Calculated properties

Bi3ScO6 (R-3, rhombohedral) was studied in HSE06, where its calculated least direct gap equals 3.32 eV.
Measurements on MgTe (F-43m) find a band gap of 3.5 eV (quoted in the Experimental column of Table 1) and a band gap of 3.67 eV (2 K). Within HSE06, NaCl-type magnesium telluride is found to have a calculated least direct gap of 3.04 eV and a calculated band gap with spin-orbit coupling of 0.77 eV.
Within HSE06, CrNbI6 (P-31m) is found to have a calculated least direct gap of 1.02 eV and a calculated band gap with spin-orbit coupling of 0.87 eV.
Mg2P2Se6 (R-3, rhombohedral) was studied in vdW-DF-cx, where its calculated least direct gap equals 2.01 eV.
In the lab, YCuOSe (P4/nmm) shows an optical gap of 2.58 eV (polycrystal, bulk sample) and an optical gap of 2.58 eV (tetragonal, powder, direct, diffuse reflection). Within PBE0, YCuOSe (P4/nmm, tetragonal) is found to have a calculated least direct gap of 3.08 eV, a calculated band gap with spin-orbit coupling of 2.99 eV, a density of 6.24 g/cm³ and an energy above competing phases of -24 meV/atom.
Experiment gives MgTi2O5 (Cmcm) a band gap of 3.4 eV (pseudobrookite) and a density of 3.58 g/cm³. Within HSE06, pseudobrookite magnesium dititanate is found to have a calculated least direct gap of 4.58 eV, a density of 3.68 g/cm³ and an energy above competing phases of -9 meV/atom.
Experimentally, Ba2Si5N8 (Pmn21) has an optical gap of 4.0 eV (approximate, reflection spectra) and an optical gap of 4.0 eV (reflection spectrum). Ba2Si5N8 (Pmn2_1, orthorhombic) was studied in HSE06, where its calculated least direct gap equals 4.13 eV and its calculated band gap with spin-orbit coupling equals 4.13 eV.
CsSb2S4 (P-1, triclinic) was studied in HSE06, where its calculated least direct gap equals 2.31 eV.
Within HSE06, SrWN3 (C2/c, monoclinic) is found to have a calculated least direct gap of 2.48 eV.
In the lab, YVO4 (I41/amd) shows an optical gap of 4.0 eV (absorption edge, approximate). wakefieldite (yttrium vanadate) was studied in HSE06, where its calculated least direct gap equals 4.49 eV.
Cu3AsSeS3 (Cm, monoclinic) was studied in HSE06, where its calculated least direct gap equals 0.59 eV and its calculated band gap with spin-orbit coupling equals 0.39 eV.
SrAl2Te4 (I422, tetragonal) was studied in HSE06+D3, where its calculated least direct gap equals 2.33 eV, its calculated band gap with spin-orbit coupling equals 1.86 eV, its density equals 5.00 g/cm³ and its energy above competing phases equals 16 meV/atom.
MgSnAsP (Cc, monoclinic) was studied in HSE06, where its calculated least direct gap equals 1.65 eV, its calculated band gap with spin-orbit coupling equals 1.61 eV, its density equals 3.94 g/cm³ and its energy above competing phases equals 2 meV/atom.
CaBiO3 (P2_1/c, monoclinic) was studied in HSE06, where its calculated least direct gap equals 2.25 eV and its calculated band gap with spin-orbit coupling equals 1.45 eV.
Within HSE06, K2Sr3Br8 (C2/m, monoclinic) is found to have a calculated least direct gap of 5.72 eV.
Within HSE06, MgInCrSe4 (Imma, orthorhombic) is found to have a calculated least direct gap of 1.89 eV and a calculated band gap with spin-orbit coupling of 1.79 eV.
When HfO2 (phase not stated) is measured, the smallest direct gap is 5.9 eV. Within HSE06, t-hafnium(IV) oxide is found to have a calculated least direct gap of 6.43 eV.
Within HSE06, BaYCuS3 (Cmcm) is found to have a calculated least direct gap of 2.37 eV.
Within HSE06, Na3Sr3GaSb4 (P6_3mc, hexagonal) is found to have a calculated least direct gap of 0.83 eV, a calculated band gap with spin-orbit coupling of 0.69 eV, a density of 4.10 g/cm³ and an energy above competing phases of -18 meV/atom.
ordered Ga0.5Al0.5N (P3m1, trigonal) was studied in HSE06, where its calculated least direct gap equals 4.21 eV.
In the lab, GaS (P63/mmc) shows a smallest direct gap of 3.05 eV. Within HSE06, beta-gallium monosulfide is found to have a calculated least direct gap of 2.71 eV.
In the lab, Cd0.8Mn0.2Te (alloy, F-43m) shows a band gap of 1.9 eV (0 K, band-edge photoluminescence). In the lab, Cd4MnTe5 (alloy, F-43m) shows a band gap of 1.72 eV (UV-visible-NIR absorption edge). Cd4MnTe5 (I-4, tetragonal) was studied in HSE06, where its calculated least direct gap equals 1.92 eV and its calculated band gap with spin-orbit coupling equals 1.71 eV.
Within HSE06, Zn2HfO4 (C2/m, monoclinic) is found to have a calculated least direct gap of 4.56 eV and a calculated band gap with spin-orbit coupling of 4.55 eV.
Within r2SCAN, nickelic oxide (Ni2O3) (R-3, rhombohedral) is found to have a calculated least direct gap of 0.92 eV.
Within HSE06, Ca3C3Br2 (Cmcm, orthorhombic) is found to have a calculated least direct gap of 2.06 eV and a calculated band gap with spin-orbit coupling of 1.97 eV.
palmierite-type tristrontium phosphate was studied in HSE06, where its calculated least direct gap equals 7.71 eV.
In experiments on Ga2O3 (alpha, R-3c), the density is 6.44 g/cm³. In experiments on Ga2O3 (monoclinic beta, C2/m), the band gap is 4.56 eV (ceramic, UV-vis absorption). In experiments on Ga2O3 (β, C2/m), the smallest direct gap is 4.9 eV (ARPES). Ga2O3 (Ia-3) was studied in HSE06, where its calculated least direct gap equals 4.45 eV, its calculated band gap with spin-orbit coupling equals 4.33 eV, its density equals 6.27 g/cm³ and its energy above competing phases equals 40 meV/atom.
Sr3Ga2P4 (C2/c, monoclinic) was studied in HSE06, where its calculated least direct gap equals 1.85 eV and its calculated band gap with spin-orbit coupling equals 1.76 eV.
As measured, CuIn5S8 (alloy, Fd-3m) has a smallest direct gap of 1.62 eV (300 K, photoresponse edge of a surface barrier). spinel CuIn5S8 was studied in HSE06, where its calculated least direct gap equals 1.16 eV.
Within HSE06, YAlSe3 (Cmc21) is found to have a calculated least direct gap of 2.73 eV.
Experiment gives SrTe (Fm-3m) a smallest direct gap of 3.6 eV (optical spectroscopy). Within HSE06, rock salt strontium monotelluride is found to have a calculated least direct gap of 3.26 eV.
CdGaON (Pca2_1, orthorhombic) was studied in HSE06, where its calculated least direct gap equals 1.67 eV, its density equals 6.56 g/cm³ and its energy above competing phases equals 114 meV/atom.